Calculations on ZrGeO4 in Cmmm with HSE06 hybrid DFT yield a mean atomic volume of 11.1 Å³/atom. In the lab, ZrGeO4 (I41/a) shows a volume of 10.41 Å³/atom (diffraction).

Calculations on Zr2Ir4SnSi in C2/m (2 + 2 superlattice) with r2SCAN meta-GGA yield a mean atomic volume of 17.0 Å³/atom.

Calculations on ZnAuLa<sub>2</sub>SiGe in P-6m2, #187 (1 + 1 superlattice) with PET-MAD-S 1.6 (machine-learned potential) yield a mean atomic volume of 23.2 Å³/atom.

With r2SCAN-L, we obtain for cubic Laves phase Al<sub>2</sub>Y a mean atomic volume of 19.8 Å³/atom.

Calculations on Ga<sub>4</sub>N<sub>2</sub>PAs in Amm2, #38 with MS1 yield a mean atomic volume of 16.1 Å³/atom.

Calculations on Al2SeSBrCl in Pm (1 + 1 superlattice) with r2SCAN+D3(BJ) yield a mean atomic volume of 25.2 Å³/atom.

Calculations on Ag<sub>2</sub>YbLiSb<sub>2</sub> in P-3m1, #164 with HSE06 hybrid DFT yield a mean atomic volume of 22.7 Å³/atom.

Calculations on LaScAl2O6 in P4/mmm (2 + 2 superlattice) with DFT-LDA yield a mean atomic volume of 9.8 Å³/atom.

Calculations on PtCr in P4/mmm, #123 with optB86b-vdW yield a mean atomic volume of 13.4 Å³/atom.

Calculations on Mo₂RuPtSi₂ in P2₁/c (superlattice with a 2 + 2 repeat) with r2SCAN meta-GGA yield a mean atomic volume of 14.2 Å³/atom.

Calculations on rock-salt HgS in Fm-3m with DFT (PBEsol) yield a mean atomic volume of 20.4 Å³/atom. As measured, HgS (F-43m) has a volume of 25.05 Å³/atom (diffraction).

Calculations on TiZrTe<sub>2</sub> in P-6m2, #187 (2 + 2 superlattice) with PET-MAD-S 1.6 (machine-learned potential) yield a mean atomic volume of 22.9 Å³/atom.